First-principles data

CuNiO2 (Pmmm), +0.5% uniaxial strain along [010] by PBEsol => volume 10.1 Å³/atom
CdBr3 (C2) by r2SCAN (remark: doubtful: it relaxed to a cell whose proportions differ from the given one's by over 8%) => volume 35.1 Å³/atom
tetragonal CClN (I4mm), at 4 GPa by optB88-vdW => volume 17.8 Å³/atom; vs measured: CClN (Pmmn) at ambient pressure: volume 21.63 Å³/atom (diffraction)
orthorhombic germanium diselenide (Fdd2), +2.4% biaxial strain in the (100) plane by PBEsol => volume 29.7 Å³/atom
cubic Cu3SrGe4O12 (Im-3), +1% biaxial strain in the (001) plane by PBEsol => volume 9.8 Å³/atom
orthorhombic ordered MgS0.25Se0.5Te0.25 (Fmm2) by HSE06 => volume 26.9 Å³/atom
hexagonal SnAlRu3Y (P-6m2) by PBEsol => volume 17.9 Å³/atom
RhAsS (Pmn21) by revTPSS => volume 16.7 Å³/atom